the rubidium thallium sulfide RbTlS (space group R3m, No. 160) was studied in HSE06, where its cell volume per atom equals 35.1 Å³/atom.

Within PBEsol, Cd2Hg2SeS2Te (space group Pm) (-1% uniaxial strain along [010]) is found to have a cell volume per atom of 28.0 Å³/atom.

HfTiN2O (space group I4mm, No. 107) was studied in PBEsol, where its cell volume per atom equals 15.5 Å³/atom.

the Ti-Mo-Pt-Al compound Ti3Mo3PtAl (space group R3, No. 146) was studied in r²SCAN, where its cell volume per atom equals 15.6 Å³/atom.

Within r²SCAN, the La-Ca-Pt-Al compound LaCaPtAl (space group R3m, No. 160) is found to have a cell volume per atom of 31.2 Å³/atom.

Within LDA, HfTaSe2Te2 (space group P2/m, No. 10) is found to have a cell volume per atom of 24.0 Å³/atom.

Within PET-MAD-S 1.6 (machine-learned potential), Si4GeC3 (space group P-43m) is found to have a cell volume per atom of 12.5 Å³/atom.

the Ag-Al compound AgAl4 (space group R-3m, No. 166) (+1% uniaxial deformation along [11-20]) was studied in PET-OMAD-S (machine-learned potential), where its cell volume per atom equals 16.2 Å³/atom.

the Hf-Nb-Sn compound HfNbSn (space group I4/mmm, No. 139) was studied in PBEsol, where its cell volume per atom equals 20.4 Å³/atom.

Ta2Sn (space group I4/mmm) was studied in r2SCAN+SOC, where its cell volume per atom equals 18.9 Å³/atom.

Within PET-OMat-S (machine-learned potential), KAs4O6Br (space group P6/mmm, No. 191) is found to have a cell volume per atom of 19.3 Å³/atom. Experiment gives it a volume of 17.91 Å³/atom (diffraction).

Zn4S3Te (space group P3m1, No. 156) was studied in PET-OMAD-S (machine-learned potential), where its cell volume per atom equals 21.3 Å³/atom.

orthorhombic ruthenium diboride (biaxially strained by +1% in the (100) plane) was studied in HISS, where its cell volume per atom equals 8.8 Å³/atom. Experimentally, unstrained RuB2 (Pmmn) has a volume of 8.97 Å³/atom (diffraction).

NaCaAt3 (space group P63/mmc) (at 1 GPa) was studied in PET-MAD-S 1.6 (machine-learned potential), where its cell volume per atom equals 44.3 Å³/atom.

half-Heusler TiPtGe (space group F-43m, No. 216) (biaxially strained by +1.5% in the (110) plane) was studied in PBEsol, where its cell volume per atom equals 17.5 Å³/atom.

Within SevenNet-l3i5 (machine-learned potential), InGa2N2As (space group P3m1) is found to have a cell volume per atom of 16.7 Å³/atom.